Computed values

crystal  space group  system  method  result  measured
ordered Cd0.75Zn0.25O  P-43m  biaxial ε_∥ = +0.5%, (110) plane  HISS  computed direct gap E_g,dir 2.019 eV; strain energy per atom 0.379 meV per atom; ⟨σ_∥⟩ (tension positive) 0.818 GPa  unstrained Cd0.75Zn0.25O (alloy, Fm-3m): optical gap = 2.8 eV
Al4As3GaP2  I-4m2  uniaxial [110] strain of +0.75%  DFT (r2SCAN)  computed direct gap E_g,dir 1.843 eV  -
Ba2O7Ta2  Cmcm  under an applied pressure of 20 GPa  GLLB-SC  computed direct gap E_g,dir 3.895 eV  -
ordered Ba0.75Ca0.25Te  P4/mmm  -  DFT (LDA)  computed direct gap E_g,dir 1.199 eV  -
SSe3Sn5Te  R3m  -  hybrid DFT (HSE06)  computed direct gap E_g,dir 0.338 eV  -
CaCuScTe3  P2_1/m  with the lattice vectors of SrScCuTe3  hybrid DFT (HSE06)  computed direct gap E_g,dir 1.014 eV  -
TiGeO4  Cmmm  at 5 GPa  SCAN+rVV10  computed direct gap E_g,dir 1.715 eV  -
BaCN2  R-3m  +1% biaxial strain in the (0001) plane  GW (G0W0@r²SCAN)  computed direct gap E_g,dir 5.717 eV  -
Bi2O4Sr  C2/m  biaxially strained by +1.5% in the (100) plane, cell otherwise fixed  rVV10  computed direct gap E_g,dir 2.437 eV  -
MgCdZn3Se5  R3m  -  hybrid DFT (HSE06)  computed direct gap E_g,dir 2.035 eV  -
In2N3Sc  Cmc2_1  -  hybrid DFT (HSE06)  computed direct gap E_g,dir 1.902 eV  -
Al4PAs2Sb  I-42m  -  SCAN  computed direct gap E_g,dir 1.463 eV  -
TlTaF6  Fm-3m  -  SCAN  computed direct gap E_g,dir 5.624 eV  -
ordered In0.5Al0.5N  R3m  -  GW (G0W0@HSE06)  computed direct gap E_g,dir 2.281 eV  In0.5Al0.5N (alloy, wurtzite, P63mc): optical gap = 2.56 eV (film, sputtered on sapphire, degenerate n-type 10^20-10^21 cm-3, Burstein-Moss shifted)
Al2As5Ga2In  R3m  -  DFT (r2SCAN)  computed direct gap E_g,dir 0.866 eV  -
BGaP2  R3m  biaxial ε_∥ = +3%, (0001) plane  GW (G0W0@r²SCAN)  computed direct gap E_g,dir 1.827 eV  -
KNbTe2  P6_3/mmc  -  hybrid DFT (HSE06)  computed direct gap E_g,dir 1.017 eV  -
BaN4Sn2Sr  I-4  -  hybrid DFT (HSE06)  computed direct gap E_g,dir 2.276 eV  -
MgPb3SSeTe2  Pm  -  DFT (LDA)  computed direct gap E_g,dir 0.891 eV  -
ordered Sn0.2Si0.8  I-4m2  -  hybrid DFT (HSE06)  computed direct gap E_g,dir 0.732 eV  -
kesterite-type Cu2S4SnZn  -  biaxial ε_∥ = +1.2%, (001) plane  revPBE0  computed direct gap E_g,dir 1.963 eV  -
rhombohedral Al4C3  -  +3% axial strain along [11-20] at fixed cross-section  RS-DDH  computed direct gap E_g,dir 2.813 eV  -
AsBr2Cl4NaRb2  I4/mmm  -  hybrid DFT (HSE06)  computed direct gap E_g,dir 3.866 eV; hole effective mass m_h* harmonically averaged over directions 2.203 m_e  -
Ca2MgSe3  P-3m1  -  M08-HX  computed direct gap E_g,dir 6.128 eV  -
O8Pb2SiSn  Immm  -  hybrid DFT (HSE06)  computed direct gap E_g,dir 1.398 eV  -
8H-SZn  P6_3mc  under an applied pressure of 3 GPa  DD-RSH-CAM  computed direct gap E_g,dir 4.275 eV  SZn (8H, P63mc) at ambient pressure: band gap = 3.83 eV
O5Ta2  Pmmn  -  hybrid DFT (HSE06)  computed direct gap E_g,dir 4.462 eV  O5Ta2 (Amm2): band gap = 4.0 eV (powder, diffuse reflectance)
Ga7P4Sb3  R3m  -  hybrid DFT (HSE06)  computed direct gap E_g,dir 0.284 eV  -
MgPb3Sn2Te6  C2/m  -  SCAN+rVV10  computed direct gap E_g,dir 0.666 eV  -
AlAs3BGa  P3m1  biaxially strained by +3% in the (0001) plane, cell otherwise fixed  hybrid DFT (HSE06)  computed direct gap E_g,dir 0.756 eV  -
F6K2MgZn  Fm-3m  -  evGW0@r²SCAN  computed direct gap E_g,dir 11.06 eV  -
CdCl2O2Sn2  C2/m  with the lattice vectors of Sn2ZnO2Cl2  HISS  computed direct gap E_g,dir 3.423 eV  -